rhombohedral Sr8InN4 in No. 166 by PET-OMAD-S (machine-learned potential) → bulk elastic modulus 21 GPa
LiAg2SbSe4 in P-42m by PBEsol → mean atomic volume 32.5 Å^3/atom
rhombohedral BaNiTe2O8 in No. 148 by PBE0 → computed energy gap 3.72 eV
YRuIr in Imma by PBEsol+DMFT → computed energy gap 0.00 eV
tetragonal La2PAs in No. 123 by PBEsol → computed energy gap 0.00 eV
YRh2Al2 in I4/mmm by PBEsol → bulk elastic modulus 131 GPa
hexagonal Ga2AlN2P in No. 186 by MVS → density of states within about 0.4 eV of the Fermi energy 0.044 states/eV per atom
C4H10Cl2N10Zn in C2/c, +3.6% biaxial strain in the (001) plane by HSE06+D3 → mean atomic volume 11.6 Å^3/atom [expt.: unstrained C4H10Cl2N10Zn (C2/c): volume = 11.06 Å³/atom (120 K, diffraction)]
orthorhombic MgBeSnPbP4 in No. 40 by SCAN (remark: doubtful: it includes the strain energy of another functional's geometry) → ΔE_f -0.17 eV/atom
orthorhombic Ga2SiSe in No. 25 by r2SCAN → total energy with respect to the I-42d-ordered phase 14.19 meV/atom
trigonal CuInNiSn2 in No. 156 by PBEsol+DMFT → largest long-lived d-shell local moment in the paramagnetic state 0.039 μB, largest instantaneous d-shell magnetic moment 0.947 μB, m*/m_band 1.107
orthorhombic Fe3Co3Ni2 in No. 71 by HSE06 → magnetic moment per atom 2.05 μB per atom
Ta2Ir5Co in Amm2, +1% biaxial strain in the (001) plane by r2SCAN-L → density of states within about 0.2 eV of the Fermi energy 0.485 states/eV per atom
trigonal HfPtS3Te in No. 156, fixed TiPtS3Te cell by HSE06 → computed energy gap 0.49 eV
monoclinic Ba4SiGe3 in No. 8, [010] axis strained by +1.6%, remaining dimensions unchanged by HSE06 → density of states within about 0.2 eV of the Fermi energy 0.212 states/eV per atom, strain energy E_s 1.668 meV/atom, uniaxial normal stress (compression negative) 0.997 GPa
tetragonal LaAu2SbAs in No. 129 by r2SCAN+SOC → ΔE_f -0.65 eV/atom